| crystal | space group | case | method | calculated bandgap [eV] | measured |
|---|---|---|---|---|---|
| La6NO5 | C2/m | (010) surface, 5.4 Å film | HSE06 hybrid DFT | 0.00 | - |
| ScAlN2 | - | (001) film, about 8 Å thick ({100} on the underlying cubic axes) | HSE12 | 2.28 | - |
| In3PAs2 | P-3m1 | (10-10)-oriented surface, 13.7 Å slab | HISS | 0.00 | bulk In3PAs2 (alloy, F-43m): band gap = 0.7 eV (0 K, transmission edge and photoluminescence) |
| α-NaVO3 | C2/c | (110)-oriented surface, 13.8 Å slab | HSE06 hybrid DFT | 4.56 | bulk NaVO3 (C2/c): band gap = 3.1 eV (powder, 295 K, diffuse reflectance) |
| MgSc2Ir | P4/mmm | - | rev-vdW-DF2 | 0.00 | - |
| MgCdZnTe3 | Imm2 | (010) surface, 4.5 Å film | r2SCAN meta-GGA | 2.60 | - |
| BiGaO3 | P2_1/c | (001)-oriented surface, 7.5 Å slab | HSE06 hybrid DFT | 4.39 | - |
| YbPtGe | Pnma | (010)-oriented surface, 8.7 Å slab | HISS | 0.00 | bulk YbPtGe (Pnma): band gap = 0 eV (a metal, no gap) |
| TaRh2Ga | P4/mmm | - | HISS+SOC | 0.00 | - |
| ZrTiO4 | P2_1 | (001)-oriented surface, 10.2 Å slab | HSE06 hybrid DFT | 3.60 | bulk ZrTiO4 (alloy, Pbcn): band gap = 3.65 eV (diffuse reflectance at room temperature) |
| Mn2Fe2Co | Fmmm | (010)-oriented surface, 7.9 Å slab | HSE06 hybrid DFT | 0.00 | - |
| BaRhIn2 | - | film, in (001) orientation,, with a thickness of about 8 Å | HSE06 hybrid DFT | 0.00 | - |